| compound | symmetry | case | observed | method | remark | result |
|---|---|---|---|---|---|---|
| Cd3S2Se | P3m1, trigonal | uniaxially strained by +2% along [0001] | - | DFT-PBEsol | - | energy relative to the unstrained structure 2.012 meV per atom; axial stress under uniaxial loading (tensile positive) 1.357 GPa |
| AlSb | F-43m | at 0.5 GPa | AlSb (F-43m) at ambient pressure: volume 28.86 Å³/atom (diffraction) | PET-OMat-S (machine-learned potential) | - | volume per atom 29.9 Å³ per atom |
| NiBi2 | P31m, trigonal | - | - | DFT-PBE | without LO-TO splitting | maximum zone-center phonon frequency (no LO-TO splitting) 204 cm⁻¹ |
| wurtzite InAs | P63mc | +1% biaxial strain in the (0001) plane | unstrained InAs (F-43m): volume 27.79 Å³/atom (diffraction) | DFT-PBE | - | volume per atom 30.1 Å³ per atom |
| rocksalt AlAs | Fm-3m, cubic | - | AlAs (F-43m): formation enthalpy -27 kcal/mol | DFT-PBE | - | formation energy from the elements -0.21 eV atom⁻¹ |
| HfWS2Se2 | P3m1, trigonal | - | - | LDA+SOC | - | N(E) within ~0.2 eV of E_F 0.177 states/eV per atom |
| YAl2GaO6 | R3, rhombohedral | - | - | DFT (r2SCAN) | - | density 5.109 g/cm³; average distance from each atom to its closest neighbor 1.925 Å; unit-cell parameter a 5.056 Å; c 13.59 Å; average distance from the Y site to its 6 nearest neighbors 2.286 Å |
| LiFeS2O8 | C2/m, monoclinic | - | - | SevenNet-l3i5 (machine-learned potential) | - | volume per atom 12.2 Å³ per atom |
| Li2AgAlN2 | Pmn21, orthorhombic | - | - | DFT-PBE | - | density 4.555 g/cm³; average distance from each atom to its closest neighbor 1.995 Å; unit-cell parameter a 3.218 Å; b-axis length 8.270 Å; c 4.842 Å; average distance from the Ag site to its 7 nearest neighbors 2.554 Å |
| WS2 | P63/mmc, hexagonal | uniaxially strained by -0.75% along [1-100] | WS2 (single layer, P63/mmc): hole mass 0.39 m_e (monolayer, film, 300 K, parabolic fit of ARPES bands) | DFT-PBE | - | direction-averaged hole mass m_h (harmonic mean) 0.631 m0 |
| CdHgSTe | P2, monoclinic | under biaxial strain of +3% in the (100) plane | - | DFT-PBE | - | m_e* 0.20 m0 |
| NbReS2Se2 | P-6m2, hexagonal | under biaxial strain of +3% in the (0001) plane | - | optB88-vdW | - | volume per atom 21.7 Å³ per atom |